Within DFT-HSE06, BaI6K2Sn [R3] is found to have a volume per atom of 49.6 A^3/atom.
Within PET-OMat-S (machine-learned potential), ordered Sn0.125Si0.375Ge0.5 [Pm] is found to have a highest Γ-point phonon frequency of the simulation cell of 440.4 cm⁻¹ and a ΔH_mix relative to SnGe (Pmna) and SiGe (Pmna) of 31.88 meV atom⁻¹.
In experiments on ZnS (sphalerite, F-43m), the band gap is 3.6 eV (at Γ). zinc monosulfide [P3m1] was studied in DFT (LDA), where its calculated smallest valence-to-conduction band gap at the same k-point equals 1.924 eV.
InAl3P2Sb2 [Cm] was studied in DFT-r2SCAN, where its volume per atom equals 25.9 A^3/atom.
Within PET-MAD-S 1.6+D3(BJ) (machine-learned potential), Ba2F6Mg [I4/mmm] is found to have an E_f of -4.15 eV atom⁻¹.
Ag2SnPbBr6 [Cm] was studied in AM05, where its volume per atom equals 36.4 A^3/atom.
In the lab, unstrained GaSe (γ, R3m) shows a highest zone-centre phonon of 307.4 cm⁻¹ (single crystal, 298 K, A1 mode, Raman scattering). gamma-gallium monoselenide (ε_[1-100] = +1%, uniaxial) was studied in r2SCAN+D3(BJ) (remark: without LO-TO splitting), where its highest phonon wavenumber at q = 0 (without LO–TO splitting) equals 309 cm⁻¹.
MoNb4N5 [P-6m2] was studied in WC, where its E_f equals -1.41 eV atom⁻¹.
Within DFT-r2SCAN, Al3IrTi2 [R-3m] is found to have a ρ_calc of 6.643 g/cm³, an average nearest-neighbor distance of 2.647 Å, an a-axis lattice constant of 5.107 Å, a unit cell dimension c of 12.25 Å and a ⟨d⟩ from the Ir site to its 6 NNs of 2.518 Å.
Ba2CdH6 [P-3m1] was studied in SevenNet-0 (machine-learned potential), where its E_f equals -0.35 eV atom⁻¹.
When unstrained CsF3Hg (Pm-3m) is measured, the volume is 19.09 Å³/atom (diffraction). cubic perovskite CsF3Hg (biaxial ε∥ = -2.4%, (111) plane) was studied in PBEsol+D3(BJ), where its volume per atom equals 18.0 A^3/atom.
F6HgPb [R-3] was studied in DFT-PBEsol, where its E_f equals -1.71 eV atom⁻¹.
Within SevenNet-0 (machine-learned potential), CsLaO8S2 [P-3m1] is found to have a Voigt–Reuss–Hill shear modulus of 8.29 GPa, a Young's modulus (Voigt–Reuss–Hill average) of 22.13 GPa, an elastic stiffness constant C11 of 45.32 GPa, an elastic stiffness constant C12 of 23.83 GPa, an elastic stiffness constant C13 of 13.09 GPa and an elastic stiffness constant C33 of 25.18 GPa.
ordered Al0.25In0.25Ga0.5Sb0.75As0.25 [Cm] was studied in DFT-HSE06 (remark: doubtful), where its electron band mass equals 0.14 m_e.
Experiment gives BN (hexagonal (h-BN), P63/mmc) a smallest direct gap of 6.45 eV (film, doped, 300 K, photocurrent excitation spectroscopy). Within GW (G0W0 from PBEsol), w-boron nitride [P63mc] (ε_[11-20] = -3%, uniaxial) is found to have a calculated smallest valence-to-conduction band gap at the same k-point of 10.07 eV.
Within DFT-HSE06, AlRuTa [I4mm] (cell parameters taken from MoRuAl) is found to have a density of states N(E) averaged over approximately EF ± 0.2 eV of 0.464 states/eV per atom and an average vF of 3.752 10⁵ m/s.